{"compound": "VSnSe₄", "space_group": "P3̄m1", "system": "[11̄00]–[0001] shear strain: +3.6%", "method": "PBE+D3(BJ)", "net spin moment [μB/atom]": 0.18}
{"compound": "rutile TaO₂", "space_group": "P4₂/mnm", "method": "r²SCAN", "remark": "doubtful: it includes the strain energy of another functional's geometry", "formation energy per atom [eV atom⁻¹]": -2.83}
{"compound": "calcite-type VBO3", "space_group": "R-3c", "system": "+2.4% biaxial strain in the (0001) plane", "method": "r²SCAN", "largest local magnetic moment (spin contribution) [μB]": 1.899}
{"compound": "TiCo", "space_group": "Pm-3m", "system": "-1.5% biaxial strain in the (001) plane", "method": "GGA-PBEsol", "remark": "without LO-TO splitting", "highest-frequency Γ mode without LO–TO splitting [1/cm]": 236}
{"compound": "ordered InSb₀.₅As₀.₅", "space_group": "P4̄m2", "method": "PBEsol+D3", "lowest ω_opt(Γ) (< 0 if imaginary) [1/cm]": 39.66}
{"compound": "Ag₂TeO₃", "space_group": "C2/m", "system": "uniaxially strained by -1% along [100]", "method": "HSE06@PBE", "calculated VBM–CBM gap [eV]": 2.47}
{"compound": "KAlZr2O6", "space_group": "P4/mmm", "method": "MACE-MPA-0 (machine-learned potential)", "remark": "without LO-TO splitting", "highest-frequency Γ mode without LO–TO splitting [1/cm]": 773}
{"compound": "SnGe₂Se₃", "space_group": "Cm", "system": "(001) in-plane biaxial strain of -0.8%", "method": "GGA-PBE", "maximum first-shell Se–neighbour separation r_max [Å]": 3.244, "strain along the (001) plane normal [%]": 0.997}
{"compound": "PtAg6CuAl8", "space_group": "Pmmm", "method": "GGA-PBEsol", "remark": "doubtful: it includes the strain energy of another functional's geometry", "formation energy per atom [eV atom⁻¹]": -0.16}
{"compound": "ordered BiOCl₀.₇₅Br₀.₂₅", "space_group": "Amm2", "system": "(001) in-plane biaxial strain of +3%", "method": "r2SCAN+D4", "calculated VBM–CBM gap [eV]": 2.69}
{"compound": "TiTaB₂", "space_group": "R3̄m", "method": "LDA (VWN)", "average DOS within approximately ±0.2 eV of the Fermi level [states/eV per atom]": 0.368, "Fermi-surface average of vF [10⁵ m/s]": 6.519}
{"compound": "InN", "system": "[0001]–[11̄00] shear strain: +3.6%", "method": "LDA", "remark": "without LO-TO splitting", "highest-frequency Γ mode without LO–TO splitting [1/cm]": 581, "expt.": "InN (F-43m): highest zone-centre phonon = 457 cm⁻¹ (film, Raman scattering)"}
{"compound": "La₃YO₆", "space_group": "Pm", "system": "(001) in-plane biaxial strain of -1%", "method": "HSE06@PBE", "calculated minimum vertical band gap [eV]": 5.710}
{"compound": "PtCu₅Al₂", "space_group": "R3̄m", "system": "at p = 2 GPa", "method": "GGA-PBE", "atomic volume [Å3/atom]": 12.8}
{"compound": "Al₃P₂As", "space_group": "P3m1", "system": "(0001) in-plane biaxial strain of +1.6%", "method": "GGA-PBE", "strain along the (0001) plane normal [%]": -0.780}
{"compound": "LiLuO₂", "space_group": "R3̄m", "method": "GGA-PBEsol", "atomic volume [Å3/atom]": 11.4}